Al1 As1 In1 P1 (No. 17) / r2SCAN meta-GGA / cell volume per atom: 24.2 Å3/atom
Bi1 Cu1 O4 (No. 65), biaxial ε_∥ = -1%, (001) plane / r2SCAN meta-GGA / density of electronic states g(E) within roughly 0.2 eV on either side of the Fermi level: 0.382 states/eV per atom / E_strained − E_unstrained: 1.776 meV per atom / average in-plane stress (tensile positive): -2.524 GPa
Ge1 Ni1 Si1 (No. 216) / optB88-vdW / elastic modulus C44: 37.64 GPa / Poisson's ratio (Voigt–Reuss–Hill average): 0.367 / longitudinal wave speed c_L in a polycrystal: 5.204 km s⁻¹ / v_t (polycrystal): 2.388 km s⁻¹ / Debye temperature derived from elastic moduli: 325.1 K
Ir1 Mg1 Ta1 Zn1 (No. 216) / r2SCAN meta-GGA / wavenumber of the lowest-lying optical phonon at the Brillouin zone centre (negative if imaginary): 112.1 cm^-1
TaNbP2 (Pmm2), -0.75% biaxial strain in the (010) plane / r2SCAN meta-GGA / cell volume per atom: 15.7 Å3/atom
Ca2N2Se (C2/c) / HSE06 hybrid DFT (remark: doubtful: it relaxed to a cell whose proportions differ from the given one's by over 8%) / heat of formation: -1.04 eV atom⁻¹
NiSi2P3 (Imm2), +3% uniaxial strain along [100] / HSE06 hybrid DFT / wavenumber of the lowest-lying optical phonon at the Brillouin zone centre (negative if imaginary): 139.4 cm^-1
germanium disulfide-II / HSE06+D3(BJ) / calculated band gap: 3.61 eV [observed: GeS2 (phase not stated): band gap = 3.4 eV]
C3 N6 Sn2 Zn1 (No. 12), at p = 16 GPa / rev-vdW-DF2 / calculated min. direct gap: 1.013 eV
alpha-MgH2 (P42/mnm) / r2SCAN meta-GGA / elastic modulus C33: 144.2 GPa / elastic modulus C44: 41.18 GPa / Poisson's ratio (Voigt–Reuss–Hill average): 0.212 / longitudinal wave speed c_L in a polycrystal: 8.490 km s⁻¹ / v_t (polycrystal): 5.130 km s⁻¹ / Debye temperature derived from elastic moduli: 784.6 K
Be1 Se2 Zn1 (No. 33), at p = 1.5 GPa / WC / calculated band gap: 2.49 eV
B2 NiMn (No. 221), under uniaxial strain of +4.5% in the [001] direction / HSE06 hybrid DFT / cell volume per atom: 13.2 Å3/atom [observed: unstrained NiMn (Pm-3m): volume = 13.23 Å³/atom (diffraction)]